When a (001) slab of Pd6CuGa5 intermetallic in P2/m, monoclinic (6.1 Å film) is calculated with HSE06 hybrid DFT, the DOS near EF (about ±0.2 eV) is 0.364 states/eV per atom.

We ran HSE06 hybrid DFT on the (10-10) surface of UHg2 in P6/mmm (4.4 Å film) and found that its DOS near EF (about ±0.2 eV) is 0.561 states/eV per atom, its spin polarization ratio near the Fermi energy is -13.53 % and its largest local spin magnetic moment μ_spin is 3.169 Bohr magnetons.

We ran SOGGA on the (010) surface of TiCo6Al5 in Cmmm (12.0 Å film) and found that its DOS near EF (about ±0.2 eV) is 0.548 states/eV per atom.

We ran r2SCAN meta-GGA on a (11-20) slab of titanium aluminum nitride TiAlN2 in R-3m, rhombohedral (5.8 Å film) and found that its DOS near EF (about ±0.2 eV) is 0.395 states/eV per atom.

As measured, Hf0.2Ti0.8N (alloy, Fm-3m) has a Young's modulus of 447 GPa (film, Berkovich nanoindentation). When ordered Hf0.2Ti0.8N in I4/mmm, tetragonal is calculated with DFT (PBEsol), the DOS near EF (about ±0.2 eV) is 0.407 states/eV per atom, the arithmetic mean of the Voigt and Reuss shear moduli is 188.1 GPa, the VRH Young's modulus is 463.6 GPa, the elastic tensor component C11 is 530.8 GPa, the elastic tensor component C12 is 221.5 GPa and the elastic tensor component C13 is 126.6 GPa.

We ran r2SCAN+D3(BJ) on a sheet of TaWS3Se in Cm (1 layer) and found that its DOS near EF (about ±0.2 eV) is 0.431 states/eV per atom.

When a (100) slab of GePtSi2Zr2 in Pmn2_1, orthorhombic (8.1 Å film) is calculated with r2SCAN+SOC, the DOS near EF (about ±0.2 eV) is 0.475 states/eV per atom.

When the (010) surface of Bi3SeS3 in P21/m (3.8 Å film) is calculated with HSE06 hybrid DFT (remark: doubtful), the DOS near EF (about ±0.2 eV) is 0.254 states/eV per atom.

When the (110) surface of Ba2SrZn in P4mm (8.5 Å film) is calculated with DFT (PBEsol), the DOS near EF (about ±0.2 eV) is 1.325 states/eV per atom.

We ran DFT (PBEsol) on a (100) slab of RhPtNi2 intermetallic in I-4m2, tetragonal (7.3 Å film) and found that its DOS near EF (about ±0.2 eV) is 1.875 states/eV per atom, its spin polarization ratio near the Fermi energy is -19.23 % and its largest local spin magnetic moment μ_spin is 0.560 Bohr magnetons.

We ran r2SCAN+SOC on the (10-10) surface of Y3ZnGa3Ge2 in P-62m (6.1 Å film) and found that its DOS near EF (about ±0.2 eV) is 0.286 states/eV per atom.

We ran DFT (PBEsol) on a (101) slab of tetragonal diiron boride in I4/mcm, tetragonal (6.4 Å film) and found that its DOS near EF (about ±0.2 eV) is 0.838 states/eV per atom, its spin polarization ratio near the Fermi energy is -35.26 % and its largest local spin magnetic moment μ_spin is 2.464 Bohr magnetons.